Computed values

## galena (PbS) in Fm-3m, +2.4% biaxial strain in the (001) plane
PET-MAD-S 1.6 (machine-learned potential) results
volume: 27.9 Å³ per atom
experiment: unstrained PbS (Fm-3m): volume = 25.86 Å³/atom (120 K, diffraction)

## Bi2BrLuO4 in P4/mmm, #123
r²SCAN results
volume: 17.2 Å³ per atom
experiment: volume = 16.82 Å³/atom (diffraction)

## AlB2-type B2Nb in P6/mmm, #191
GGA-PBE results
volume: 9.3 Å³ per atom

## HNa in Fm-3m, #225
GGA-PBE results
volume: 14.1 Å³ per atom
experiment: volume = 14.53 Å³/atom (diffraction)